First-principles data

formula	symmetry	method	mean atomic volume [Å³ per atom]	measured
tetragonal MnCoGa	I4mm	r2SCAN	12.8	-
monoclinic CaBiO3	P2_1/c	r2SCAN+rVV10	14.2	-
orthorhombic NaGe2N3	Cmc2_1	r2SCAN	12.2	-
B2 OsAl	-	r2SCAN	13.4	-
tetragonal Fe8Si	I4/mmm	r2SCAN	11.7	-
monoclinic Mg2Si2AsP3	C2	r2SCAN	21.4	-
monoclinic Y3Si3O10F	P2_1/c	r2SCAN	12.4	volume = 12.29 Å³/atom (diffraction)
KAg11V12F72	C2/m	r2SCAN	14.3	-
tetragonal NbCuSi2	P4/nmm	r2SCAN	14.0	-
monoclinic SnSi29N40	Pm	r2SCAN	10.6	-
Ag8Al7NbO16	P-3m1	r2SCAN	11.5	-
triclinic zinc molybdenum oxide	-	r2SCAN	14.4	volume = 14.27 Å³/atom (diffraction)